According to DFT-LDA, hexagonal Br₈Pb₃Sn (space group P6̄m2, No. 187) has an average electron effective mass of 0.78 m0. At the PBE+D3(BJ) level, monoclinic S₃Sb₂Sc₂Te₃ (space group Cm, No. 8) shows a mean atomic volume of 26.7 Å3/atom. Experiment gives PtSc (Pm-3m) a volume of 17.45 Å³/atom (diffraction). According to GGA-PBEsol, B2 PtSc (space group Pm3̄m, No. 221) has a mean atomic volume of 17.4 Å3/atom. At the DFT-LDA level, HgTe (space group P3221) (remark: doubtful: it relaxed to a cell whose proportions differ from the given one's by over 8%) shows a frequency of the lowest Γ-point optical mode (negative values denote imaginary frequencies) of 43.64 cm^-1. At the MACE-MPA-0+D3(BJ) (machine-learned potential) level, Cd3SeTe2 (space group I-4m2) shows a mean atomic volume of 32.9 Å3/atom. At the DFT-LDA level, orthorhombic Cl₂CrGaS₂ (space group Pmm2, No. 25) (on the lattice of CrGaS2Br2) shows a largest single-site spin moment (m_max) of 2.691 μ_B. At the GGA-PBEsol level, hexagonal AlGaIn₂S₆ (space group P6̄m2, No. 187) shows a mean atomic volume of 20.7 Å3/atom. At the SevenNet-l3i5 (machine-learned potential) level, cubic Co₂Li₁₁ (space group I4̄3m, No. 217) (remark: not the ground state) shows a mean atomic volume of 16.5 Å3/atom. At the PET-OMAD-S+D3(BJ) (machine-learned potential) level, trigonal AlGa₂P₃ (space group P3m1, No. 156) (on the lattice of Ga2AlAs3) shows an incompressibility of 51 GPa. According to GGA-PBEsol, ScInY2O6 (space group R3) (-1% biaxial strain in the (10-10) plane) has a length of lattice vector c of 14.39 Å, a calculated density of 5.560 g/cm^3, a nearest-neighbor distance averaged over all atoms of 2.114 Å, a shortest In nearest-neighbour distance of 2.120 Å, a distance from In to its farthest first-shell neighbor of 2.269 Å and a strain perpendicular to the (101̄0) plane of 0.911 %. According to DFT-LDA, wüstite (FeO) (+4.5% uniaxial strain along [111]) has a magnetization M of 1.95 μ_B/atom. At the vdW-DF-C09 level, monoclinic BiGeMg₁₀ (space group C2, No. 5) shows a mean atomic volume of 22.6 Å3/atom. At the GGA-PBE level, monoclinic GeHfN₈Si₄ (space group Pm, No. 6) shows a frequency of the lowest Γ-point optical mode (negative values denote imaginary frequencies) of 73.80 cm^-1, a mean electronic dielectric constant ε∞ of 4.957 and a direction-averaged n(0) of 2.226. At the r²SCAN level, tetragonal CoCuGe₂La (space group I4̄m2, No. 119) (remark: doubtful: it includes the strain energy of another functional's geometry) shows a formation energy of -0.55 eV/atom. According to GGA-PBE, WSiC2 (space group Pm) (+1% uniaxial strain along [010]) has a distance from Si to its farthest first-shell neighbor of 1.987 Å and a mean lateral strain ε_lat of -0.275 %. According to GGA-PBEsol, hexagonal GePb (space group P6₃mc, No. 186) has a frequency of the lowest Γ-point optical mode (negative values denote imaginary frequencies) of 20.07 cm^-1. According to DFT-LDA, cubic Br₄Ge (space group P4̄3m, No. 215) (+1.5% biaxial strain in the (001) plane) (remark: doubtful) has a hole effective mass mh* harmonically averaged over directions of 2.191 m0. At the PET-OMat-S (machine-learned potential) level, cubic F₆HfZn (space group Fm3̄m, No. 225) (-3.6% biaxial strain in the (110) plane) shows an E_strain of 18.19 meV/atom and a mean biaxial stress (tension positive) of -5.140 GPa. At the r²SCAN level, monoclinic AsGa₂In₂Sb₃ (space group Cm, No. 8) (+0.5% biaxial strain in the (001) plane) shows an E_strain of 0.439 meV/atom and a mean biaxial stress (tension positive) of 0.460 GPa. According to GGA-PBE, tetragonal MnNi₆Pd (space group P4/mmm, No. 123) has a formation energy of -0.03 eV/atom. According to PBE+U, orthorhombic Gd₅In₁₁Ni₆ (space group Cmmm, No. 65) has a formation energy of -0.40 eV/atom. According to GGA-PBE, tetragonal AuCuP (space group P4/nmm, No. 129) has a mean atomic volume of 16.4 Å3/atom. At the GGA-PBE level, tetragonal Co₂EuSi₂ (space group I4/mmm, No. 139) (-3% biaxial strain in the (001) plane) shows a strain perpendicular to the (001) plane of 3.215 %. At the GGA-PBEsol level, matlockite-type BaClF (space group P4/nmm, No. 129) (at 3 GPa) shows a hole effective mass mh* harmonically averaged over directions of 1.277 m0. According to GGA-PBEsol, hexagonal SiSn (space group P6₃mc, No. 186) has a Voigt–Reuss–Hill shear modulus of 37.33 GPa, a VRH-averaged elastic modulus E of 93.18 GPa, an energy per atom referenced to the Pmm2 structure of 1.22 meV/atom, a νH of 0.248, a calculated Vickers hardness (empirical relation) of 5.637 GPa and a vL (polycrystal) of 4.960 km/s. At the vdW-DF-cx level, cubic CaGeMg (space group F4̄3m, No. 216) shows a calculated smallest valence-to-conduction band gap at the same k-point of 1.370 eV. At the SCAN level, hexagonal GeSn (space group P6₃mc, No. 186) (remark: doubtful: it includes the strain energy of another functional's geometry) shows an energy per atom referenced to the Cm structure of -26.43 meV/atom. At the HSE06@PBE level, tetragonal CCd₄Cl₄ (space group I4/mmm, No. 139) shows a calculated smallest valence-to-conduction band gap at the same k-point of 1.819 eV. At the rev-vdW-DF2 level, orthorhombic MgO₃Sn₂ (space group Cmme, No. 67) shows an average DOS within approximately ±0.4 eV of the Fermi level of 0.049 states/eV per atom. According to PBE+D3(BJ), trigonal MoSTe (space group P3m1, No. 156) has a formation energy of -0.57 eV/atom. At the WC level, rhombohedral LiSbSe₂ (space group R3̄m, No. 166) (remark: without LO-TO splitting) shows a highest phonon wavenumber at q = 0 (without LO–TO splitting) of 270 cm^-1. According to DFT-LDA, TiZrN2 (space group P-6m2) (+1% biaxial strain in the (10-10) plane) has a length of lattice vector c of 5.279 Å, a calculated density of 6.594 g/cm^3, a nearest-neighbor distance averaged over all atoms of 2.159 Å, a shortest Ti nearest-neighbour distance of 2.136 Å, a distance from Ti to its farthest first-shell neighbor of 2.159 Å and a strain perpendicular to the (101̄0) plane of -0.554 %.